Simulation summary

| Crystal | Space group | Case | experimental value | Theory | Remark | Result |
|---|---|---|---|---|---|---|
| PdTiSi | P6̄2m, No. 189 | - | - | DFT (r2SCAN) | - | density 6.842 g/cm³; mean distance to the nearest neighbour 2.507 Å; lattice constant a 6.410 Å; lattice constant c 3.732 Å; shortest distance from Pd to another atom 2.419 Å |
| Ba2AgSbO6 | I4/m | +2.4% uniaxial strain along [001], other dimensions held | - | SevenNet-0+D3(BJ) (machine-learned potential) | - | energy relative to the unstrained cell 3.086 meV/atom; uniaxial stress, positive in tension 2.682 GPa |
| SnHf₄SSe₉ | Cm, No. 8 | - | - | rMS-RPBEl | - | calculated smallest direct gap 0.906 eV |
| AuCsC₂ | P4₂/mmc, No. 131 | - | - | BLYP+D3(BJ) | - | calculated smallest direct gap 2.004 eV |
| Pu2Fe | P-62m | - | - | rVV10 | doubtful: it includes the strain energy of another functional's geometry | formation energy 0.0 eV/atom |
| wurtzite CdSe | P63mc | +2.25% shear strain between [0001] and [11-20] | unstrained CdSe (P63mc): hole mass = 0.6 m_e (density-of-states) | LAK | - | hole mass (harmonic mean over directions) 0.315 m_e; energy relative to the unstrained cell 0.666 meV/atom; shear stress 0.308 GPa |
| V₆O | P3̄1m, No. 162 | - | - | PET-OMat-S (machine-learned potential) | - | volume 16 Å³/atom |
| Sn₈CoNi | C222, No. 21 | - | - | DFT-PBEsol | - | calculated band gap 0.0 eV |
| FeLiCsS₂ | Cmme, No. 67 | ↑↑↓ spin order | - | hybrid DFT (HSE06) | - | magnetic moment 0.3 μB/atom |
| C2HgN2S2 | Cmce | - | C2HgN2S2 (C2/m): volume = 20.12 Å³/atom (diffraction) | rev-vdW-DF2 | - | volume 19 Å³/atom |
| TaPt | Pm-3m | - | - | r²SCAN+rVV10 | - | formation energy -0.3 eV/atom |
| MgPb4S3Se2 | R3m | - | - | SCAN+rVV10 | - | hole mass (harmonic mean over directions) 0.856 m_e |
| Os₂Y₂CGe₂ | C2/m, No. 12 | - | - | DFT (r2SCAN) | - | density of states within about 0.2 eV of the Fermi level 0.340 states/eV per atom |
| NbBi₂SrO₆ | R3, No. 146 | - | - | DFT-PBEsol | - | reflectance at 589 nm 17.96 %; refractive index at 589 nm 2.400; extinction coefficient at 589 nm 0.378; refractive index at 193 nm 1.661; extinction coefficient at 193 nm 1.662 |
| In6AlAs6P | R3m | - | - | SevenNet-l3i5 (machine-learned potential) | - | lowest optical phonon at the zone centre (negative if imaginary) 24.88 cm⁻¹ |
| Pb3Cd5S8 | P3m1 | - | - | DFT (r2SCAN) | - | calculated smallest direct gap 1.665 eV |
| MoTi₃C₄ | I4/mmm, No. 139 | - | - | DFT-PBEsol | - | formation energy -0.8 eV/atom |
| ordered GaSb₀.₂₅As₀.₇₅ | Cm, No. 8 | -1.5% [001] uniaxial strain | GaSb0.25As0.75 (alloy, F-43m): band gap = 1.08 eV (film, 300 K, photoemission) | B3LYP | - | calculated band gap 0.8 eV |
| NiCaF₆ | R3̄, No. 148 | biaxially strained by +3.6% in the (112̄0) plane | - | MACE-MPA-0 (machine-learned potential) | - | volume 16 Å³/atom |
| GaNb₃C₂ | P6₃/mmc, No. 194 | using the W₃GaC₂ cell parameters | - | DFT-PBEsol | - | density of states within about 0.4 eV of the Fermi level 0.281 states/eV per atom |
| Mg₃BeS₂Se₂ | R3m, No. 160 | - | - | DFT (r2SCAN) | - | hole mass (harmonic mean over directions) 0.643 m_e |
| TiPt2 | I41/amd | - | - | DFT-PBEsol | - | density of states within about 0.4 eV of the Fermi level 0.936 states/eV per atom |
| ordered Ga₀.₅Al₀.₅Sb₀.₆₂₅As₀.₃₇₅ | P3m1, No. 156 | biaxially strained by -0.75% in the (112̄0) plane | - | DFT-PBEsol | - | energy relative to the unstrained cell 1.120 meV/atom; mean in-plane stress, positive in tension -0.881 GPa |
| YCoIn5 | P4/mmm | - | - | DFT (r2SCAN) | - | formation energy -0.3 eV/atom |
| Cs2CdSi | Cmcm | on the lattice of Cs2ZnSi | - | DFT-PBEsol | - | calculated band gap 0.2 eV |
| ordered MgSn₀.₅Si₀.₅As₂ | I4̄2m, No. 121 | - | - | DFT-PBEsol | - | formation energy -0.2 eV/atom |
| ordered Hf₀.₅Ti₀.₅Ga₂Al₃ | I4̄2m, No. 121 | - | - | hybrid DFT (HSE06) | - | calculated band gap 0.0 eV |
| MgLi2SiTe4 | I-42m | - | - | r²SCAN-L | - | electron effective mass 0.41 m_e |
| CdHg3MgTe5 | R3m | at 6 GPa | - | hybrid DFT (HSE06) | - | lattice constant a 4.465 Å; lattice constant c 54.25 Å; density 7.322 g/cm³; mean distance to the nearest neighbour 2.721 Å; shortest distance from Hg to its first shell of neighbours 2.734 Å; longest distance from Hg to its first shell of neighbours 2.744 Å |
| Fe₆CGe₂ | P6̄2m, No. 189 | - | - | PBEsol+SOC | - | magnetic moment 1.3 μB/atom |
| NiRu₄Ge₅ | C2/m, No. 12 | - | - | hybrid DFT (HSE06) | - | volume 13 Å³/atom |
| Mg2Cd3S2Te3 | R3m | on the lattice of Mg2Zn3S2Te3 | - | DFT-PBEsol | - | electron effective mass 0.15 m_e |